Computed values

Q: What does PBEsol give for CsRbK4Cl6 (space group C2/m) (constrained to the CsRbK4Br6 lattice)?
A: The calculated smallest direct gap is 4.590 eV.

Q: What does r²SCAN give for Sr2ZnH6 (space group P-3m1)?
A: The calculated smallest direct gap is 2.023 eV.

Task: estimate the HSE06 result for strontium orthovanadate (space group R-3m) ((10-10) biaxial strain, ε∥ = +2%, ε⊥ = 0).
Answer: calculated smallest direct gap 5.499 eV, energy relative to the unstrained cell 6.806 meV/atom and mean in-plane stress, positive in tension 3.905 GPa
As measured, unstrained Sr3V2O8 (R-3m) has a band gap of 3.45 eV (powder, 295 K, UV-visible diffuse reflectance).

Task: estimate the HSE06 result for AlGaO3 (space group C2/c) ((001) in-plane biaxial strain of +0.8%).
Answer: calculated smallest direct gap 4.989 eV
In experiments on AlGaO3 (alloy, R-3c), the band gap is 6.45 eV (film, XPS energy-loss onset).